HSE run on AgAlO2 (P63/mmc) finished: theoretical least direct gap = 4.09 eV, theoretical band gap with spin-orbit coupling = 2.84 eV; vs expt.: AgAlO2 (Pna21): optical gap = 2.8 eV (give or take 0.1, at an unstated temperature, by diffuse reflectance, on a powder)
r2SCAN+rVV10 run on Sc(AsF6)F2 (P-1) finished: formation energy = -3.08 eV per atom
GW (G₀W₀@r2SCAN) run on GeO2 (Pnma) finished: theoretical band gap = 4.95 eV; vs expt.: GeO2 (rutile, P42/mnm): band gap = 4.68 eV
r2SCAN+U+rVV10 run on yttrium cobalt titanium iodide (YCoTiI7) (C2/m) finished: theoretical least direct gap = 1.34 eV